Simulation summary

Crystal & Space group & Case & expt. & Functional & Volume [Å³/atom] \\
\hline
Ca$_{0.75}$Sr$_{0.25}$V$_4$O$_9$ & P4/n & random mixed crystal & - & r2SCAN+U & 13 \\
Ca2FeAlPO3 & P4/nmm & - & - & DFT (r2SCAN) & 13 \\
Ta$_4$SeS & P4mm & - & - & r2SCAN+rVV10 & 18 \\
Mo(S$_{0.3715}$Se$_{0.6285}$)$_2$ & R3m & random mixed crystal & - & r2SCAN+rVV10 & 20 \\
BaCaNi & C2/m & - & - & r2SCAN+rVV10 & 34 \\
RuSiGe (Ge fraction 0.625) & P2$_1$3 & random mixed crystal & - & DFT (r2SCAN) & 14 \\
Si0.867Tc0.133C & F-43m & random alloy & - & DFT (r2SCAN) & 11 \\
chalcopyrite AgInS$_2$ & I-42d & - & volume = 24.16 Å³/atom (diffraction) & DFT (r2SCAN) & 25 \\
EuCd$_2$P$_2$ & P-3m1 & - & - & DFT (r2SCAN) & 23 \\
Ca2(O2)Br2 & C2/m & - & - & r2SCAN+rVV10 & 21 \\
Ni$_{0.75}$Fe$_{0.25}$MoO$_4$ & P2/c & random mixed crystal & - & r2SCAN+U & 11 \\
Nb0.5Ta0.5S3 & P21/m & random alloy & - & r2SCAN+rVV10 & 19 \\